Simulation summary

OFR2 gives monoclinic BiAuO2 in P2_1/m, monoclinic a computed min. direct gap of 1.697 eV.
hybrid DFT (HSE06) predicts that a (010) slab of MoPt2-type Pt2W (thickness t = 7.9 Å) has an E_vac − E_F of 5.07 eV.
HSE12s gives orthorhombic Sc3Li5 in Cmmm, orthorhombic a computed electronic band gap of 0.00 eV.
DFT (r2SCAN) gives the (110) surface of Rh4CoAl5 in P4/mmm (8.3 Å film) a density of states within about 0.2 eV of the Fermi energy of 0.379 states/eV per atom, a spin polarization near the Fermi level of -22.70 % and a maximum spin magnetic moment on a single atom of 1.154 μB.
hybrid DFT (HSE06) gives a (10-10) slab of rhombohedral ZnCu2AuY4 in R-3m, rhombohedral (thickness t = 7.1 Å) a density of states within about 0.2 eV of the Fermi energy of 0.676 states/eV per atom.
TASK predicts that a (0001) slab of hexagonal AmCl3 in P6_3/m, hexagonal (thickness t = 8.2 Å) has an ionization potential of 6.38 eV.
r2SCAN+SOC gives a (010) slab of orthorhombic PdMgCa in Pnma, orthorhombic (thickness t = 8.6 Å) an E_vac − E_F of 3.29 eV.
hybrid DFT (HSE06) predicts that neutral oxygen at an interstitial site in monoclinic PtRh4Ru5 in Pm, monoclinic (40-atom supercell, referenced to the pure elements) (remark: doubtful: it includes the strain energy of another functional's geometry) has a defect formation energy of 1.58 eV.
hybrid DFT (HSE06) gives a (001) slab of tetragonal SiSn in P4_322, tetragonal (4.5 Å layer with hydrogen surface passivation) a computed electronic band gap of 3.05 eV.
In the lab, undoped CdSiAs2 (I-42d) shows a band gap of 1.6 eV. hybrid DFT (HSE06) gives a tin substitutional on cadmium in chalcopyrite CdSiAs2 in I-42d, tetragonal (on 1 of 8 sublattice sites) a computed widest DOS gap near the Fermi level E_F of 0.336 eV, a computed E_gap (HOMO-LUMO) of 0.000 eV and a maximum spin magnetic moment on a single atom of 0.000 μB.
DFT-PBEsol predicts that a (11-20) slab of hexagonal Co2La in P6/mmm, hexagonal (thickness t = 7.8 Å) has a density of states within about 0.2 eV of the Fermi energy of 1.237 states/eV per atom, a spin polarization near the Fermi level of -45.43 % and a maximum spin magnetic moment on a single atom of 1.167 μB.
MACE-MPA-0 (machine-learned potential) predicts that a neutral B-on-Al antisite in Ga3Al2B3P8 in P222 (32-atom cell, from the pure elements) has a defect formation energy of 1.03 eV.
hybrid DFT (HSE06) predicts that a (100) slab of orthorhombic Cd5S3Te2 in Imm2, orthorhombic (thickness t = 8.6 Å) has a surface energy per unit area of 0.27 J m⁻².
Experiment gives Te3SeO8 (P-1) a volume of 14.64 Å³/atom (diffraction). r2SCAN+D3(BJ) predicts that monoclinic Te3SeO8 in Pm, monoclinic has a volume of 14.9 Å³/atom.
hybrid DFT (HSE06) predicts that the (001) surface of LaAuZn2 in Cmcm (6.8 Å film) has a computed electronic band gap of 0.00 eV.
r2SCAN+rVV10 predicts that a hafnium substitutional on niobium (next to 1 C and 4 N) in trigonal NbAlCN in P3m1, trigonal (on 1 of 12 sublattice sites) has a substitution energy E_sub of -0.99 eV.